DFT results

SevenNet-0 (machine-learned potential) run on H4FeO2Br2 (C2/m) (remark: doubtful: it relaxed to a cell whose proportions differ from the given one's by over 8%; without LO-TO splitting) finished: top zone-centre optical mode = 3506 cm^-1
HSE06+D3(BJ) run on 2H-TaS2 (P63/mmc), -3% biaxial strain in the (0001) plane (remark: without LO-TO splitting) finished: top zone-centre optical mode = 440 cm^-1; vs experiment: unstrained TaS2 (2H, P63/mmc): highest zone-centre phonon 404 cm⁻¹ (single crystal, 300 K, Raman spectroscopy)
PET-MAD-S 1.6 (machine-learned potential) run on TaRh (P4/mmm) (remark: without LO-TO splitting) finished: top zone-centre optical mode = 178 cm^-1
DFT (r2SCAN) run on LaCuO (P4/nmm), using the LaAuO cell parameters (remark: without LO-TO splitting) finished: top zone-centre optical mode = 437 cm^-1
GFN1-xTB (tight binding) run on ordered Si0.5Sn0.25Ge0.25 (Cc) (remark: without LO-TO splitting) finished: top zone-centre optical mode = 476 cm^-1
optPBE-vdW run on Ti3N (Cmmm) (remark: without LO-TO splitting) finished: top zone-centre optical mode = 665 cm^-1
MACE-MPA-0 (machine-learned potential) run on Ta5Pt (Cmmm) (remark: without LO-TO splitting) finished: top zone-centre optical mode = 148 cm^-1
rVV10 run on MoPt2Se4Te2 (P-3m1) (remark: without LO-TO splitting) finished: top zone-centre optical mode = 192 cm^-1
DFT-PBEsol run on MgMoN2 (P6_3/mmc) (remark: without LO-TO splitting) finished: top zone-centre optical mode = 780 cm^-1
BEEF-vdW run on MgYAu4 (F-43m) (remark: without LO-TO splitting) finished: top zone-centre optical mode = 200 cm^-1
DFT (r2SCAN) run on MgLa2GeO6 (R-3), at 5 GPa (remark: without LO-TO splitting) finished: top zone-centre optical mode = 757 cm^-1
SevenNet-0 (machine-learned potential) run on IrCu2Al (F-43m) (remark: without LO-TO splitting) finished: top zone-centre optical mode = 273 cm^-1